{"formula": "Co2NiSi6", "sg": "P-3m1, no. 164", "case": "(10-10)-oriented surface, 13.2 Å thick layer", "xc": "PBE", "work function φ [eV]": 4.86}
{"formula": "HfZrTi2O8", "sg": "Imm2, no. 44", "case": "Ti-site Al (site 2 of 2), 25% Al doping", "xc": "HSE06", "computed max. energy gap near E_F [eV]": 3.088, "computed energy separation between the highest filled and lowest empty states [eV]": 0.000, "largest atomic spin magnetic moment [Bohr magnetons]": 0.227}
{"formula": "NbWS4", "sg": "Cm, no. 8", "case": "two-dimensional crystal, 1L", "xc": "rSCAN", "work function φ [eV]": 6.10}
{"formula": "CsKZnS2O6", "sg": "R3m", "xc": "PBE", "m_e* [m₀]": 0.53}
{"formula": "Ag3Cu3Sn2", "sg": "Pmm2, no. 25", "case": "Ag-site Cd (site 1 of 2), 8.33% Cd-doped, at a (100) biaxial strain of -0.75% (ordered structure's axes)", "xc": "LDA", "DOS within ~0.4 eV of E_F [states/eV per atom]": 0.262}
{"formula": "InBPSb", "sg": "R3m, no. 160", "xc": "rSCAN", "remark": "doubtful", "computed max. energy gap near E_F [eV]": 0.792, "computed energy separation between the highest filled and lowest empty states [eV]": 0.792}
{"formula": "MgSb2", "sg": "P21/m, no. 11", "xc": "PBEsol", "DOS within ~0.2 eV of E_F [states/eV per atom]": 0.330}
{"formula": "MnP-type IrSi", "sg": "Pnma", "case": "(100) surface, 5.5 Å film", "xc": "PBEsol", "work function φ [eV]": 5.25, "experiment": "IrSi (Pnma): work function = 5.08 eV (photoemission in UHV)"}
{"formula": "Ba2LaNbO6", "sg": "C2/m, no. 12", "case": "(010)-oriented surface, 9.1 Å thick layer", "xc": "PBEsol", "computed minimum direct energy gap [eV]": 2.142}
{"formula": "Na2BaMgP2O8", "sg": "P-3, no. 147", "xc": "PBE+D3", "remark": "doubtful: it includes the strain energy of another functional's geometry", "formation energy from the elements [eV per atom]": -2.80}
{"formula": "Si2CGe", "sg": "P3m1, no. 156", "xc": "LDA", "DOS within ~0.4 eV of E_F [states/eV per atom]": 0.191}
{"formula": "MnZnCl4", "sg": "C2/m", "xc": "rVV10", "remark": "doubtful", "m_e* [m₀]": 1.33}
{"formula": "PtPd2", "sg": "P-3m1, no. 164", "case": "Pt-site Pb, 11.1% Pb doping", "xc": "PBEsol", "remark": "doubtful", "DOS within ~0.4 eV of E_F [states/eV per atom]": 1.387}
{"formula": "Cu2ZnPbS4", "sg": "I-4", "xc": "LDA", "remark": "doubtful: the average over energy may be far from the value at the Fermi level itself, and can even change the other way", "DOS within ~0.4 eV of E_F [states/eV per atom]": 0.340}
{"formula": "Pb3BaHF7", "sg": "Amm2, no. 38", "xc": "SevenNet-0 (machine-learned potential)", "formation energy from the elements [eV per atom]": -2.35}
{"formula": "Y2CaSe4", "sg": "Fd-3m, no. 227", "xc": "r2SCAN", "average volume per atom [Å^3/atom]": 30.7}
{"formula": "Li4SrB2O6", "sg": "P42/mnm, no. 136", "xc": "MACE-MPA-0+D3(BJ) (machine-learned potential)", "ω_max(Γ) of the simulation cell [cm-1]": 1286}
{"formula": "Hg4STe3", "sg": "I-42m, no. 121", "xc": "r2SCAN", "lattice parameter a [Å]": 6.432, "lattice parameter c [Å]": 12.77}
{"formula": "AlTaO4", "sg": "C2/m", "case": "(110) surface, 7.2 Å film", "xc": "PET-OMat-S (machine-learned potential)", "specific surface energy [J m-2]": 0.74}
{"formula": "MgCuO2", "sg": "Pmn21, no. 31", "case": "(100)-oriented surface, 5.0 Å thick layer", "xc": "PBEsol", "DOS within ~0.2 eV of E_F [states/eV per atom]": 0.459, "spin polarisation in the vicinity of the Fermi level [%]": -66.29, "largest atomic spin magnetic moment [Bohr magnetons]": 0.606}
{"formula": "ZrTiSe4", "sg": "P2/m, no. 10", "case": "two-dimensional crystal, 1L", "xc": "LDA", "remark": "doubtful", "DOS within ~0.2 eV of E_F [states/eV per atom]": 0.168}
{"formula": "GaAlNP", "sg": "R3m", "case": "(11-20) surface, 7.0 Å film", "xc": "PBE+D4", "remark": "doubtful: it includes the strain energy of another functional's geometry", "specific surface energy [J m-2]": 0.70}
{"formula": "Sn2S3Se", "sg": "Imm2, no. 44", "case": "S-site Cl (site 2 of 3), 1 of 12 replaced", "xc": "r2SCAN", "lattice parameter a [Å]": 7.408, "b-axis length [Å]": 7.552, "lattice parameter c [Å]": 10.60, "⟨d⟩ from the doped site to its 3 NNs [Å]": 2.792, "ΔV/V (per-atom volumes) [%]": 0.534}
{"formula": "Hf2ZrS4Se2", "sg": "C2/m, no. 12", "xc": "vdW-DF-C09", "average volume per atom [Å^3/atom]": 22.6}
{"formula": "In", "sg": "Fm-3m", "xc": "PBE", "DOS within ~0.2 eV of E_F [states/eV per atom]": 0.472, "average electron speed at the Fermi level [10⁵ m/s]": 13.97}
{"formula": "InGaAl2N4", "sg": "P-42m, no. 111", "case": "neutral In-on-Al antisite, 32-atom supercell, referenced to the pure elements", "xc": "r²SCAN+rVV10", "ΔE_f [eV]": 3.20}
{"formula": "Au3CuSn4", "sg": "P-3m1", "xc": "MACE-MPA-0 (machine-learned potential)", "formation energy from the elements [eV per atom]": -0.15}
{"formula": "Pt3In5Ga", "sg": "I-4m2, no. 119", "case": "(100)-oriented surface, 4.5 Å thick layer", "xc": "PET-OMat-S (machine-learned potential)", "specific surface energy [J m-2]": 0.70}
{"formula": "CaCuP", "sg": "P63/mmc, no. 194", "case": "P-site Si, 1 of 8 replaced", "xc": "PBEsol", "DOS within ~0.4 eV of E_F [states/eV per atom]": 0.156}
{"formula": "MoSSe", "sg": "R3m, no. 160", "case": "S-site Br, biaxially strained by -3% in the ordered crystal's own (0001) plane, 1 out of 12", "xc": "PBE+D3(BJ)", "substitutional energy [eV]": 1.51}
{"formula": "Li3CrO4", "sg": "Pmn21, no. 31", "case": "neutral Li-on-Cr antisite, 32-atom supercell, referenced to the pure elements", "xc": "PBEsol", "ΔE_f [eV]": 5.58}
{"formula": "Mg8As4Br3Cl", "sg": "R-3m, no. 166", "xc": "SevenNet-0 (machine-learned potential)", "average volume per atom [Å^3/atom]": 22.7}